DFT results

When AlAs (F-43m) is measured, the band gap is 2.17 eV (298 K). At the DD-r2SCANH with spin-orbit coupling level, zinc-blende AlAs (space group F-43m) shows a calculated VBM–CBM gap of 2.25 eV.
According to G0W0 with spin-orbit coupling, InAsSe (space group Pbam) has a calculated VBM–CBM gap of 1.42 eV.
Experiment gives La4Ti3O12 (R-3) a band gap of 3.9 eV (powder, diffuse reflectance). At the DFT-HSE06 level, rhombohedral La₄Ti₃O₁₂ (space group R3̄) shows a calculated VBM–CBM gap of 4.56 eV.
According to r2SCAN+U, monoclinic Ba₂Mn(AsO₄)₂ (space group P2₁/c) has a calculated VBM–CBM gap of 3.07 eV.